ordered InAs$_{0.75}$P$_{0.25}$ [P$\bar{4}$2m], Sn substituting for P (SnP), (001)-oriented, in-plane biaxial strain of +1.6%, 1 of 4 sites doped by DFT-PBE → length of lattice vector a 6.231 Å, c-axis lattice parameter 6.115 Å, ⟨d$_{NN}$⟩ (dopant site, 4-fold coordination) 2.803 Å, per-atom volume change ΔV/V$_0$ 1.534 %
lanthanum sulfide (LaS) [I4/mmm] by DFT (r2SCAN) → length of lattice vector a 4.162 Å, c-axis lattice parameter 5.892 Å, mass per unit volume 5.563 g cm⁻³, avg. NN distance r$_{NN}$ 2.943 Å, mean interatomic distance between sulfur and its 6 nearest neighbouring atoms 2.944 Å; vs experiment: LaS (Fm-3m): density = 5.75 g/cm³ (293 K)
aluminum gallium oxide (AlGaO$_3$) [P$\bar{1}$], Pb substituting for Al (PbAl), 1 in every 6 substituted by DFT-PBEsol → length of lattice vector a 3.060 Å, cell length b 5.838 Å, c-axis lattice parameter 6.317 Å, ⟨d$_{NN}$⟩ (dopant site, 4-fold coordination) 2.142 Å, per-atom volume change ΔV/V$_0$ 5.415 %
Br6 Cs1 Rb1 Te1 [F$\bar{4}$3m] by DFT-PBE → length of lattice vector a 11.21 Å
Ti2CN [R-3m], O substituting for C, 25% O by DFT-PBEsol → length of lattice vector a 3.002 Å, c-axis lattice parameter 14.67 Å, ⟨d$_{NN}$⟩ (dopant site, 6-fold coordination) 2.175 Å, per-atom volume change ΔV/V$_0$ -0.497 %
AlIn3As4 [P-43m], Cd substituting for Al, 1 in 4 by DFT-PBE → length of lattice vector a 6.093 Å, ⟨d$_{NN}$⟩ (dopant site, 4-fold coordination) 2.661 Å, per-atom volume change ΔV/V$_0$ 1.380 %
CsCl-type MgAu, Cu substituting for Au (CuAu), 1 in every 16 substituted by DFT (r2SCAN) → length of lattice vector a 3.258 Å, ⟨d$_{NN}$⟩ (dopant site, 8-fold coordination) 2.807 Å, per-atom volume change ΔV/V$_0$ -0.734 %
ordered Si$_{0.125}$Ge$_{0.875}$ [P$\bar{4}$3m], P substituting for Ge (PGe) (next to 4 Ge), 1 in every 56 substituted by DFT-PBE → length of lattice vector a 5.723 Å, ⟨d$_{NN}$⟩ (dopant site, 4-fold coordination) 2.458 Å, per-atom volume change ΔV/V$_0$ 0.086 %
silver iron gallium selenide (AgFeGa$_4$Se$_8$) [C2] by DFT-PBE → length of lattice vector a 12.98 Å, cell length b 5.485 Å, c-axis lattice parameter 10.92 Å
C2 Cr3 N4 Ti3 [P3m1], Mn substituting for Cr (MnCr) (site 3 of 3), 11.1% Mn doping by DFT (LDA) → length of lattice vector a 2.925 Å, c-axis lattice parameter 13.96 Å, ⟨d$_{NN}$⟩ (dopant site, 6-fold coordination) 2.021 Å, per-atom volume change ΔV/V$_0$ -0.014 %
InAs, (110) film, about 11 Å thick by DFT-PBEsol → length of lattice vector a 4.298 Å, cell length b 6.078 Å, avg. NN distance r$_{NN}$ 2.619 Å, thickness d from the bottommost to the topmost atom 9.113 Å
ordered Sc$_{0.6}$In$_{0.4}$N [C2/m], C substituting for N (CN) (site 1 of 3), 10% C doping by DFT-PBEsol → length of lattice vector a 10.58 Å, cell length b 3.239 Å, c-axis lattice parameter 7.889 Å, ⟨d$_{NN}$⟩ (dopant site, 6-fold coordination) 2.279 Å, per-atom volume change ΔV/V$_0$ 1.155 %
ordered Sn$_{0.375}$Si$_{0.625}$ [Amm2], Ga substituting for Sn (GaSn) (site 2 of 3), 1 in every 12 substituted by DFT-PBEsol → length of lattice vector a 4.006 Å, cell length b 8.303 Å, c-axis lattice parameter 11.79 Å, ⟨d$_{NN}$⟩ (dopant site, 4-fold coordination) 2.480 Å, per-atom volume change ΔV/V$_0$ -1.585 %
P2 S13 Zn15 [Cm], intermediate pair by DFT-PBE → length of lattice vector a 6.663 Å, cell length b 11.54 Å, c-axis lattice parameter 15.92 Å, minimum P–P separation 6.312 Å
α-WB [I4$_1$/amd] by DFT (LDA) → length of lattice vector a 3.101 Å, c-axis lattice parameter 16.78 Å; vs experiment: a = 3.115, c = 16.92 Å (α-MoB type, tetragonal)
CsYAg$_8$ intermetallic [C2/m] by DFT-PBE → length of lattice vector a 13.81 Å, cell length b 4.704 Å, c-axis lattice parameter 9.077 Å, mass per unit volume 6.393 g cm⁻³, avg. NN distance r$_{NN}$ 2.925 Å, lattice parameter β (conventional cell) 107.1 deg
ordered In$_{0.5}$Ga$_{0.5}$Te [P4/mmm] by DFT (r2SCAN) → length of lattice vector a 4.268 Å, c-axis lattice parameter 6.142 Å
W4Ge3Si5 [Amm2], Mo substituting for W (next to 2 Ge and 8 Si), 8.33% Mo by DFT-PBEsol → length of lattice vector a 9.179 Å, cell length b 4.591 Å, c-axis lattice parameter 7.960 Å, ⟨d$_{NN}$⟩ (dopant site, 10-fold coordination) 2.641 Å, per-atom volume change ΔV/V$_0$ -0.037 %
tantalum niobium carbide (TaNbC) [P3m1], Hf substituting for Nb (HfNb), 16.7% Hf doping by DFT-PBE → length of lattice vector a 3.138 Å, c-axis lattice parameter 5.003 Å, ⟨d$_{NN}$⟩ (dopant site, 3-fold coordination) 2.264 Å, per-atom volume change ΔV/V$_0$ 1.133 %
beta-Si3N4 [P63/m] by DFT (r2SCAN) → length of lattice vector a 7.604 Å, c-axis lattice parameter 2.903 Å; vs experiment: a = 7.595 Å (β)
ThAl$_3$ intermetallic [P6$_3$/mmc] by DFT (r2SCAN) → length of lattice vector a 6.542 Å, c-axis lattice parameter 4.578 Å, mass per unit volume 6.125 g cm⁻³, avg. NN distance r$_{NN}$ 2.845 Å, mean interatomic distance between thorium and its 12 nearest neighbouring atoms 3.229 Å; vs experiment: a = 6.499, c = 4.626 Å (hexagonal, X-ray diffraction), density = 6.141 g/cm³ (X-ray density)
lanthanum silicide (LaSi) [Cmcm] by DFT-PBE → length of lattice vector a 4.586 Å, cell length b 13.42 Å, c-axis lattice parameter 6.648 Å, mass per unit volume 5.422 g cm⁻³, avg. NN distance r$_{NN}$ 2.821 Å, min. internuclear distance 2.491 Å; vs experiment: a = 4.562, b = 13.48, c = 6.626 Å (on the paper's own axes); LaSi (orthorhombic, Pnma): density = 5.386 g/cm³ (X-ray density)
Ba2S3 [I41md] by DFT (r2SCAN) → length of lattice vector a 6.013 Å, c-axis lattice parameter 16.11 Å, mass per unit volume 4.230 g cm⁻³, avg. NN distance r$_{NN}$ 2.702 Å, min. internuclear distance 2.099 Å; vs experiment: a = 6.112, c = 15.95 Å (single crystal, X-ray diffraction), density = 4.13 g/cm³ (single crystal, X-ray density, X-ray diffraction)
TiSb2 [I4/mcm], Ge substituting for Sb, 1 in 16 by DFT-PBEsol → length of lattice vector a 6.628 Å, c-axis lattice parameter 5.657 Å, ⟨d$_{NN}$⟩ (dopant site, 5-fold coordination) 2.841 Å, per-atom volume change ΔV/V$_0$ -1.286 %